DFT results

Compound	Space group	Case	Functional	Remark	Result	expt.
Ge5Si	P21	neutral Ge-on-Si antisite, 24-atom cell, Ge-rich	MS2	doubtful: it includes the strain energy of another functional's geometry	defect formation enthalpy ΔHf 0.0 eV	-
ordered InSe₀.₇₅S₀.₂₅	-	indium-site cadmium (Cd(In)) (site 4 of 4) in a sheet, x_Cd = 12.5%	DFT-PBEsol	doubtful: the moment doesn't fit the electron count, so bands are partly filled on this k-mesh	total spin moment per cell 0.876 μ_B; highest spin magnetic moment among all atomic sites 0.064 μ_B	-
GeC₇	No. 215	germanium-site tin (Sn(Ge)), 1 out of 8	DFT-PBEsol	doubtful: it includes the strain energy of another functional's geometry	substitution energy 4.9 eV	-
chalcopyrite CdSnAs2	I-42d	(110) surface, 6.5 Å film	HSE06+D3(BJ)	-	calculated direct band gap 1.133 eV	bulk CdSnAs2 (chalcopyrite, I-42d): band gap 0.26 eV
thortveitite-type Cd₂V₂O₇	-	-	DFT (LDA)	doubtful: it includes the strain energy of another functional's geometry	formation energy from the elements -2.2 eV per atom	-
AlZr	No. 187	-	vdW-DF	-	DOS within ~0.2 eV of EF 1.133 states/eV per atom; average electron speed at the Fermi level 3.500 10⁵ m/s	-
Li₄MgZnSiGeO₈	No. 6	-	r2SCAN+D3(BJ)	doubtful: it includes the strain energy of another functional's geometry	alloy formation enthalpy from the Pm parent compounds Li₄Mg₂SiGeO₈ and Li₄Zn₂SiGeO₈ 0.999 meV per atom	-
MnSnGe(1 0 0) slab	No. 129	4.3 Å thick layer	DFT-PBE	not the ground state	work function Φ 4.2 eV	-
CdGeN2	P3m1	C substituting for N (next to 1 Ge), 25% C	DFT-PBEsol	-	DOS within ~0.4 eV of EF 0.221 states/eV per atom	-
chalcopyrite MgSiN₂	-	neutral magnesium antisite on the silicon site (Mg(Si)), supercell size: 32 atoms, reference: pure elements	DFT-PBEsol	-	defect formation enthalpy ΔHf 6.1 eV	-
ordered In₀.₂₅Ga₀.₇₅P	No. 160	neutral indium vacancy (V(In)), cell size N_atoms = 32	DFT-PBEsol	doubtful	total spin moment per cell 0.185 μ_B; highest spin magnetic moment among all atomic sites 0.050 μ_B	-
Sc₄YN₅	No. 12	neutral yttrium vacancy (V(Y)), supercell size: 50 atoms, reference: pure elements	DFT (r2SCAN)	-	defect formation enthalpy ΔHf 9.2 eV	-
MoSeTe	Cm	sheet, 1 layer	rev-vdW-DF2	doubtful	valence band maximum below the vacuum level 5.0 eV	-
MgSiO₃(1 0 0) slab	No. 12	18.8 Å thick layer	HSE06@PBE	-	EA 2.9 eV	-
CoNiSi₄	No. 12	-	GFN1-xTB (tight binding)	-	volume 14 Å3/atom	-
rocksalt SnSe	-	-	hybrid DFT (HSE06)	doubtful: the k-points may have missed a band edge, or a crossing of bands	calculated direct band gap 0.295 eV	SnSe (orthorhombic (GeS-type, Pnma)): smallest direct gap 1.07 eV (single crystal, 20 K, photoreflectance)
C54 TiGe₂(0 0 1) slab	-	4.4 Å thick layer	DFT-PBEsol	-	DOS within ~0.2 eV of EF 0.690 states/eV per atom	-
Cs2NbSbO6	Fm-3m	-	DFT (r2SCAN)	-	volume 14 Å3/atom	-
CdCl₂	No. 166	2D sheet, 3L	r2SCAN+D3(BJ)	doubtful	harmonic mean of the directional hole effective masses 4.504 mₑ	-
Mg₂ZnCd₃O₆	No. 8	-	HSE03	-	calculated energy gap 1.9 eV	-
LiCrPBr	P3m1	(11-20) surface, 7.0 Å film	DFT (r2SCAN)	doubtful: it includes the strain energy of another functional's geometry	surface energy γ 0.7 J/m^2	-
Au₂AgSn(0 0 1) slab	No. 63	9.8 Å thick layer	optB88-vdW	-	work function Φ 4.8 eV	-
GaAlAsSb(112̄0) slab	No. 160	8.5 Å thick layer	DFT-PBE	-	mean distance to the closest neighbouring atom 2.529 Å; height difference between the highest and lowest nuclei in the film 7.305 Å; closest atom–atom distance 2.459 Å	-
RbFe2As2	I4/mmm	-	MACE-MPA-0 (machine-learned potential)	-	volume 21 Å3/atom	-